crystal	space group	case	functional	result	lab value
monoclinic CoNi<sub>3</sub>Si<sub>4</sub>	Pm, No. 6	at a pressure of 8 GPa	DFT-PBE	unit-cell parameter a 5.222 Å; b lattice parameter 3.120 Å; cell parameter along the c axis 5.691 Å; crystallographic density D<sub>x</sub> 6.221 g/cm³; mean nearest-neighbour distance 2.259 Å; smallest first-neighbour distance of silicon 2.246 Å	-
chalcopyrite CuInS2	I-42d	-1% biaxial strain in the (001) plane	DFT-PBE	unit-cell parameter a 5.524 Å; cell parameter along the c axis 11.38 Å; crystallographic density D<sub>x</sub> 4.637 g/cm³; mean nearest-neighbour distance 2.375 Å; smallest first-neighbour distance of copper 2.329 Å; longest Cu–X distance (X = first-shell neighbor) 2.329 Å	unstrained CuInS2 (chalcopyrite, I-42d): a = 5.528, c = 11.08 Å (298 K), density = 4.71 g/cm³
rhombohedral BST50	R3m, No. 160	-	DFT (LDA)	unit-cell parameter a 5.514 Å; cell parameter along the c axis 13.52 Å; crystallographic density D<sub>x</sub> 5.831 g/cm³	-
tetragonal ZrSi<sub>3</sub>O<sub>8</sub>	P-4m2, No. 115	at a pressure of 6 GPa	DFT-PBE	unit-cell parameter a 5.390 Å; cell parameter along the c axis 7.967 Å; crystallographic density D<sub>x</sub> 2.178 g/cm³; mean nearest-neighbour distance 1.626 Å; average Zr-site bond length (4 nearest neighbors) 1.909 Å	-
rutile-type silicon dioxide	-	at a pressure of 9 GPa	DFT-PBE	unit-cell parameter a 4.183 Å; cell parameter along the c axis 2.676 Å; crystallographic density D<sub>x</sub> 4.262 g/cm³; mean nearest-neighbour distance 1.764 Å; closest interatomic contact involving silicon 1.764 Å	SiO2 (stishovite, P42/mnm) at ambient pressure: a = 4.179, c = 2.665 Å (298 K, X-ray diffraction), density = 4.287 g/cm³ (X-ray density)
CsAgO	I4/mmm	-	DFT-PBEsol	unit-cell parameter a 10.13 Å; cell parameter along the c axis 6.146 Å; crystallographic density D<sub>x</sub> 5.407 g/cm³; mean nearest-neighbour distance 2.338 Å	a = 10.243, c = 6.168 Å (diffraction); CsAgO (KAgO type, I-4): density = 5.1 g/cm³ (directly measured density)
rhombohedral ScGaAlInO<sub>6</sub>	R3, No. 146	-1.5% [0001] uniaxial strain	DFT (LDA)	unit-cell parameter a 5.133 Å; cell parameter along the c axis 13.39 Å; crystallographic density D<sub>x</sub> 5.745 g/cm³; mean nearest-neighbour distance 1.941 Å; smallest first-neighbour distance of oxygen 1.897 Å; longest O–X distance (X = first-shell neighbor) 2.271 Å	-
cubic zinc metatitanate	Pm-3m, No. 221	at a pressure of 3 GPa	DFT-PBE	unit-cell parameter a 3.822 Å; crystallographic density D<sub>x</sub> 4.797 g/cm³; mean nearest-neighbour distance 2.069 Å; average Zn-site bond length (12 nearest neighbors) 2.702 Å	ZnTiO3 (R-3) at ambient pressure: density = 5.16 g/cm³